DFT results

HSE06 run on CdSiAsP (space group I212121), 1/1 superlattice finished: formation energy from the elements = -0.23 eV per atom
PBEsol run on MgAl2Se2S2 (space group C2), 1/1 superlattice finished: formation energy from the elements = -1.07 eV per atom
MACE-MPA-0 (machine-learned potential) run on ZrNb2Mn (space group P4/mmm) finished: formation energy from the elements = 0.01 eV per atom
r2SCAN run on Hg2SnGeP4 (space group I-4) finished: formation energy from the elements = 0.00 eV per atom
MACE-MPA-0 (machine-learned potential) run on SmCoGe (space group P4/nmm) finished: formation energy from the elements = -0.62 eV per atom
r2SCAN+SOC run on IrGe (space group Pnma) (remark: doubtful: it includes the strain energy of another functional's geometry) finished: formation energy from the elements = -0.31 eV per atom; vs experiment: formation enthalpy -66.21 kJ/mol (direct synthesis calorimetry)
PET-MAD-S 1.6 (machine-learned potential) run on TaTiRu2 (space group Pccm), 2 + 2 superlattice finished: formation energy from the elements = -0.28 eV per atom
HSE06 run on CoAgCu4 (space group Amm2), 1 + 1 superlattice (remark: doubtful: it includes the strain energy of another functional's geometry) finished: formation energy from the elements = 0.13 eV per atom
mBEEF run on NbMoAs2 (space group C2), 3/3 superlattice (remark: doubtful: it includes the strain energy of another functional's geometry) finished: formation energy from the elements = -0.48 eV per atom
PBEsol run on isoferroplatinum (FePt3) (remark: not the ground state) finished: formation energy from the elements = -0.18 eV per atom; vs experiment: formation enthalpy -82.78 kJ/mol (high-temperature direct synthesis calorimetry)
PBEsol run on ZrPtSi2 (space group Cmcm) finished: formation energy from the elements = -0.91 eV per atom
LAK run on NbP2 (space group C2/m) (remark: doubtful: it includes the strain energy of another functional's geometry) finished: formation energy from the elements = -0.68 eV per atom
PBEsol run on chalcopyrite MgGeSb2 finished: formation energy from the elements = -0.03 eV per atom
MS-PBEl run on MnSnNi6 (space group P4/mmm), 1/1 superlattice (remark: doubtful: it includes the strain energy of another functional's geometry) finished: formation energy from the elements = -0.18 eV per atom
r2SCAN run on NaCaCl3 (space group R3c) finished: formation energy from the elements = -2.46 eV per atom
PBEsol run on Hf4AgHgN2 (space group P-6m2), 1/1 superlattice finished: formation energy from the elements = -1.03 eV per atom
r2SCAN run on HfZrNi4Si4 (space group Cmmm), 1/1 superlattice finished: formation energy from the elements = -0.81 eV per atom
HSE06 run on ScTiCuAl3 (space group P-6m2), 2/2 superlattice (remark: doubtful: it includes the strain energy of another functional's geometry) finished: formation energy from the elements = -0.40 eV per atom
r2SCAN+rVV10 run on Ti2Ta2NbWCo2 (space group P-4m2), 2 + 2 superlattice finished: formation energy from the elements = -0.05 eV per atom
HSE06 run on Y4PdPtAl2 (space group Pmm2), 1/1 superlattice (remark: doubtful: it includes the strain energy of another functional's geometry) finished: formation energy from the elements = -0.85 eV per atom
HSE06 run on Hf2Zn (space group I4/mmm) finished: formation energy from the elements = -0.19 eV per atom
LDA run on Ti4GeBCP (space group P3m1), 1/1 superlattice (remark: doubtful: it includes the strain energy of another functional's geometry) finished: formation energy from the elements = -0.85 eV per atom
RPA@r2SCAN run on CaYSe2 (space group P4/mmm) finished: formation energy from the elements = -2.10 eV per atom
r2SCAN run on Mn3Fe3Co2 (space group P21/m), 2/2 superlattice finished: formation energy from the elements = 0.48 eV per atom